Formula, System, Method, Result, lab value
iridium (Ir), +3% biaxial strain in the (001) plane, MEAM (force field), mean atomic volume 14.6 Å^3/atom, unstrained Ir (Fm-3m): volume = 14.15 Å³/atom (diffraction)
silver indium ditelluride chalcopyrite, -, HSE06@PBE, calculated Eg 0.88 eV, band gap = 0.96 eV
wolfram (W), -, DFT-PBEsol, second-order elastic constant C44 151.6 GPa; VRH Poisson's ratio 0.291; polycrystalline longitudinal elastic wave velocity vl 5.253 km s⁻¹; polycrystalline transverse sound velocity 2.850 km s⁻¹; Debye temperature from elastic constants 377.9 K, "C44 = 160.7 GPa (single crystal, 300 K, adiabatic), Poisson's ratio = 0.28 (polycrystal, 295 K), longitudinal speed of sound = 5410 m/s, transverse speed of sound = 2.86 km/s (298 K), Debye temperature = 315 K (average value)"
indium(III) phosphide (InP), +1.5% uniaxial strain along [001], SCAN, me* 0.07 m0, "unstrained InP (zincblende, F-43m): electron mass = 0.08 m_e (298 K)"